Calculated properties

When unstrained In2O3 (R-3c) is measured, the volume is 12.61 Å³/atom (diffraction). When diindium trioxide (In2O3) (No. 12) (under biaxial strain of -2% in the (100) plane) is calculated with DFT-PBEsol, the average volume per atom is 13.0 Å^3/atom.
We ran DFT-PBEsol on Pd3NiGe2Si2 (Pm) (-1% biaxial strain in the (001) plane) and found that its average volume per atom is 14.4 Å^3/atom.
We ran PET-OMat-S (machine-learned potential) on Cd7S4Te4Zn (No. 160) (uniaxial strain ε = +2% along [0001]) and found that its average volume per atom is 30.5 Å^3/atom.
We ran DFT (LDA) on AlGaLa2S6 (No. 12) and found that its average volume per atom is 20.0 Å^3/atom.
When CuK5Se3 (No. 189) is calculated with DFT-PBEsol, the average volume per atom is 34.8 Å^3/atom.
Experiment gives C2SiTi3 (P63/mmc) a volume of 12.06 Å³/atom (diffraction). We ran SevenNet-l3i5 (machine-learned potential) on C2SiTi3 MAX phase and found that its average volume per atom is 12.1 Å^3/atom.
When As3SbTa5 (No. 8) (under biaxial strain of +1% in the (001) plane) is calculated with DFT-PBEsol, the average volume per atom is 18.8 Å^3/atom.
When Cu3O4 (No. 141) is calculated with DFT-r2SCAN, the average volume per atom is 10.4 Å^3/atom.
When Sn2AsF (Pmn21) is calculated with DFT (LDA), the average volume per atom is 23.6 Å^3/atom.
Measurements on SrSi2 (P4132) find a volume of 23.26 Å³/atom (diffraction). We ran DFT-PBEsol on SrSi2 (P4132) and found that its average volume per atom is 22.8 Å^3/atom.
When C8Si7Zr (No. 156) is calculated with PET-OMat-S (machine-learned potential), the average volume per atom is 11.2 Å^3/atom.
When Ba2NbO6Zr (No. 123) is calculated with DFT-PBE, the average volume per atom is 14.5 Å^3/atom.
We ran DFT-r2SCAN on Cu3Mg2O5 (No. 44) and found that its average volume per atom is 11.4 Å^3/atom.
Experimentally, unstrained FeNi (P4/mmm) has a volume of 11.49 Å³/atom (diffraction). When tetrataenite (FeNi) (under biaxial strain of -1% in the (001) plane) is calculated with CHGNet 0.3.0 (machine-learned potential), the average volume per atom is 11.1 Å^3/atom.
We ran PET-OMAD-S (machine-learned potential) on RbGaO2 (Fd-3m) (at 5 GPa) and found that its average volume per atom is 17.3 Å^3/atom.
In experiments on PbHfO3 (Pbam), the volume is 14.12 Å³/atom (diffraction). We ran DFT-PBEsol on cubic lead hafnium oxide (No. 221) and found that its average volume per atom is 14.0 Å^3/atom.
When unstrained WSi2 (I4/mmm) is measured, the volume is 13.48 Å³/atom (diffraction). We ran MACE-MPA-0 (machine-learned potential) on tetragonal tungsten silicide (No. 139) (under biaxial strain of -1.5% in the (100) plane) and found that its average volume per atom is 13.3 Å^3/atom.
We ran DFT-PBEsol on W5Mo2N7 (P-6m2) (at 2 GPa) and found that its average volume per atom is 10.0 Å^3/atom.
Experimentally, ReSTe (F-43m) has a volume of 21.19 Å³/atom (diffraction). When ReSTe (No. 160) is calculated with optB88-vdW, the average volume per atom is 21.6 Å^3/atom.
When 1T-HfS2 (P-3m1) (+3% biaxial strain in the (0001) plane) is calculated with CHGNet 0.3.0+D3(BJ) (machine-learned potential), the average volume per atom is 22.6 Å^3/atom.
In experiments on GaAs (F-43m), the volume is 22.59 Å³/atom (diffraction). When wurtzite GaAs (P63mc) is calculated with DFT-r2SCAN, the average volume per atom is 22.9 Å^3/atom.
We ran DFT-PBEsol on Cd2F6Hg (No. 164) (under biaxial strain of -1.5% in the (0001) plane) and found that its average volume per atom is 13.3 Å^3/atom.
When AsCu2Mn2Sb (No. 99) is calculated with PET-OMat-S (machine-learned potential) (remark: not the ground state), the average volume per atom is 15.0 Å^3/atom.
As measured, Ba (Im-3m) has a volume of 63.44 Å³/atom (300 K, diffraction). We ran PET-OMat-S (machine-learned potential) on elemental barium (Ba) (No. 191) and found that its average volume per atom is 62.6 Å^3/atom.